Gd6NiTe2 in P-62m by r²SCAN → compression modulus 57 GPa
ScGaO3 in P63cm by r²SCAN → compression modulus 198 GPa
LaAuIn in P-62m by r²SCAN+rVV10 → compression modulus 82 GPa
Ta24W7Bi in Fm-3m by r²SCAN → compression modulus 219 GPa
V3Si2 in P4/mbm by PBEsol → compression modulus 200 GPa
Ba3Au3Zn2 in Cmcm by r²SCAN → compression modulus 31 GPa
CuCrO2 in P63/mmc by r²SCAN+U → compression modulus 170 GPa; vs experimental value: CuCrO2 (3-layer polytype, R-3m): bulk modulus 156 GPa (powder, synchrotron XRD in diamond anvil cell)
Zr3Cu4Ge2 in P-62m by r²SCAN+rVV10 → compression modulus 150 GPa
SrAl2SiO3N2 in P212121 by r²SCAN → compression modulus 122 GPa
Nb3Ge2 in P4/mbm by r²SCAN+rVV10 → compression modulus 191 GPa
TlIn2I3 in Cmcm by r²SCAN+rVV10 → compression modulus 18 GPa
YCoW2O8 in P1 by r²SCAN+U → compression modulus 126 GPa